Task: estimate the DFT (LDA) result for LuB2C (100) in No. 55 (13.3 Å thick) (remark: doubtful: it includes the strain energy of another functional's geometry).
Answer: surface energy 3.00 J/m2

Q: What does HSEsol give for the (100) surface of Co3Si in Pmmn (5.9 Å film)?
A: The computed band gap is 0.00 eV.
Experimentally, bulk Co3Si (phase not stated) has a band gap of 0 eV (metallic, no gap).

Task: estimate the MACE-MPA-0 (machine-learned potential) result for Zr6C3O2 in No. 12.
Answer: lowest optical phonon at the zone centre (negative if imaginary) 140.2 cm⁻¹

Q: What does DFT (r2SCAN) give for Ca3Ga4Si2 in No. 12?
A: The shortest distance between two atoms is 2.392 Å.

Q: What does r2SCAN+rVV10 give for V2Fe3Si in No. 194?
A: The net moment is 0.99 μB/atom.

Q: What does DD-r2SCANH give for a neutral Zn-site vacancy (site 2 of 8) in MgCdZn8Te10 in No. 1 (cell size N_atoms = 40) (remark: doubtful)?
A: The net spin moment of the cell is 0.500 μB and the largest spin moment on one atom is 0.194 μB.

Task: estimate the v2-sregTM result for Si4C3Ge (010) in No. 31 (11.5 Å thick).
Answer: work function 4.54 eV

Task: estimate the DFT (r2SCAN) result for Nb8W (110) in No. 139 (20.8 Å thick).
Answer: surface energy 2.24 J/m2

Task: estimate the DFT (PBEsol) result for HfCoSi (100) in No. 139 (7.4 Å thick).
Answer: surface energy 2.66 J/m2

Task: estimate the hybrid DFT (HSE06) result for BaAg2Ga3 in No. 191.
Answer: bulk modulus 56 GPa

Q: What does OFR2 give for Sn substituting for Al in LuIrAl in P-62m (16.7% Sn)?
A: The density of states within about 0.4 eV of the Fermi level is 0.597 states/eV per atom.

Task: estimate the BLYP result for TaV2Ni in Ama2.
Answer: density of states within about 0.4 eV of the Fermi level 1.298 states/eV per atom

Q: What does DFT (r2SCAN) give for neutral In on the Ga site (site 2 of 5) in Ba2InGa7 in No. 115 (cell size N_atoms = 30)?
A: The density of states within about 0.4 eV of the Fermi level is 0.253 states/eV per atom.

Task: estimate the DD-r2SCANH result for sillimanite (Al2SiO5).
Answer: computed widest gap near the Fermi level 9.379 eV and computed gap between filled and empty levels 9.379 eV
As measured, it has a band gap of 9.1 eV (single crystal, XPS valence edge plus core-level electron energy loss onset).

Task: estimate the TM result for Sb on the Ge site in CaMgGe in No. 129 (1 in every 8 substituted) (remark: doubtful: the moment doesn't fit the electron count, so bands are partly filled on this k-mesh).
Answer: net spin moment of the cell 0.731 μB and largest spin moment on one atom 0.020 μB

Task: estimate the N12 result for Fr3CuAg2Sb2 in No. 12.
Answer: volume 37.4 Å³/atom

Q: What does PBEsol+D3(BJ) give for AgPb2ClBr4 (100) in No. 12 (5.9 Å thick)?
A: The computed smallest direct gap is 2.016 eV.

Q: What does rev-vdW-DF2 give for W2TlInO2Br8 in No. 2 (remark: doubtful: it relaxed to a cell whose proportions differ from the given one's by over 8%)?
A: The density of states within about 0.4 eV of the Fermi level is 0.569 states/eV per atom and the energy of mixing from WTlOBr4 and WInOBr4 in the C2/m structure is -0.609 meV/atom.

Q: What does hybrid DFT (HSE06) give for Lu5Sc3C6 in No. 1 (remark: doubtful)?
A: The mean electron mass is 0.26 m_e.

Q: What does DFT (r2SCAN) give for Ir5Pt (110) in No. 123 (3.8 Å thick) (remark: doubtful)?
A: The density of states within about 0.2 eV of the Fermi level is 1.748 states/eV per atom.

Task: estimate the MACE-MPA-0 (machine-learned potential) result for Sc6RuP2 in No. 189 (remark: without LO-TO splitting).
Answer: top optical phonon 245 cm-1

Task: estimate the DFT (r2SCAN) result for a neutral Ga interstitial in Sr2MgAg4Ga3 in P-4m2 (30-atom cell, from the pure elements).
Answer: defect formation energy 0.86 eV

Q: What does hybrid DFT (HSE06) give for ScSeS in C2/m?
A: The volume is 22.8 Å³/atom.

Task: estimate the DFT (LDA) result for BeHg2Te3 (100) in No. 36 (13.1 Å thick).
Answer: ionization energy 5.22 eV

Task: estimate the DFT (PBEsol) result for VCoGe (010) in No. 62 (3.6 Å thick).
Answer: computed band gap 0.00 eV

Q: What does HISS give for CaO4Cl2 in No. 68?
A: The computed band gap is 5.50 eV.

Q: What does DFT (r2SCAN) give for Sc4FeZn3 in P4/mmm?
A: The density of states within about 0.2 eV of the Fermi level is 0.654 states/eV per atom, the shear modulus (Hill average) is 49.39 GPa, the Young's modulus (Hill average) is 125.4 GPa, the elastic constant C11 is 143.1 GPa, the elastic constant C12 is 59.96 GPa and the elastic constant C13 is 72.94 GPa.

Task: estimate the vdW-DF2 result for a neutral Nb interstitial in NbTi2Si2C5 in P3m1 (30-atom cell) (remark: doubtful: the cells may differ in a second way, such as a distortion that only some of them made, so their differences needn't come from the stated change).
Answer: density of states within about 0.4 eV of the Fermi level 0.193 states/eV per atom

Q: What does HSE06+D3 give for Sn2PtSe4S2 in C2/m?
A: The volume is 24.2 Å³/atom.

Task: estimate the DFT (PBEsol) result for NbNi4Ag in No. 216.
Answer: computed band gap 0.00 eV

Task: estimate the DFT (r2SCAN) result for Co on the Zn site in ilmenite ZnSnO3 (1 in every 8 substituted).
Answer: substitution energy 1.03 eV

Q: What does BLYP give for neutral interstitial B in Hf4Ir3Zn in No. 139 (cell size N_atoms = 32)?
A: The density of states within about 0.4 eV of the Fermi level is 0.573 states/eV per atom.